DFT results

| formula | space group | system | experiment | method | result |
|---|---|---|---|---|---|
| scandium monotelluride (ScTe) | P6₃/mmc, hexagonal | - | a = 4.097, c = 13.602 Å (293 K, diffraction); ScTe (hexagonal, P63/mmc): density = 5.65 g/cm³ (298 K) | r²SCAN | a-axis length 4.136 angstrom; unit-cell edge length c 13.77 angstrom; crystal density 5.618 g/cm³; average nearest-neighbor distance 2.923 angstrom |
| CoPtCu5 | R3m | +2.4% biaxial strain in the (0001) plane, other dimensions held | - | r²SCAN | net magnetization 0.26 μ_B/atom |
| In2Ge2Te7 | Fd-3m | - | - | r²SCAN | atomic volume 32.1 Å³/atom |
| NiZn2O4 | Imma | -2.25% biaxial strain in the (010) plane, other dimensions held | - | SevenNet-0 (machine-learned potential) | strain-induced change in total energy 11.15 meV atom⁻¹; average of the two in-plane principal stresses (tension taken as positive) -7.883 GPa |
| CrMn₂AlB₄ | Pmmm, orthorhombic | - | - | HSE06 | compression modulus 288 GPa |
| zinc-blende ZnPo | - | - | - | r²SCAN | G_Hill 19.76 GPa; isotropic Young's modulus in the Voigt–Reuss–Hill (VRH) scheme 51.29 GPa; C11 59.22 GPa; C12 33.75 GPa; C44 26.53 GPa; VRH Poisson's ratio 0.298 |
| Ti₂MnPt₂CuIn₂ | P-4m2, tetragonal | - | - | PBEsol | ΔE_f -0.41 eV/atom |
| TaWMo₂C₄ | P3m1, trigonal | biaxial ε_∥ = +2%, (0001) plane | - | r²SCAN | (0001) out-of-plane strain -0.690 % |
| perfluoromethane (CF₄) | Cmc2₁, orthorhombic | - | - | HSE06+BSE | binding energy E_bind of the lowest momentum-direct exciton 3.591 eV; lowest dipole-allowed exciton energy 9.152 eV; index of refraction at 589 nm (excitons included) 1.332 |
| Pd₇Ni₂Sn₂Sb | P-3m1, trigonal | under an applied pressure of 12 GPa | - | r²SCAN | a-axis length 4.348 angstrom; unit-cell edge length c 10.69 angstrom; crystal density 11.59 g/cm³; average nearest-neighbor distance 2.632 angstrom |
| AuZn8 | I4/mmm | - | - | PBEsol | atomic volume 14.3 Å³/atom |
| Ti2N2S | Cmc21 | -1% uniaxial strain along [001] | - | evGW0@PBEsol | calculated smallest direct gap 3.152 eV |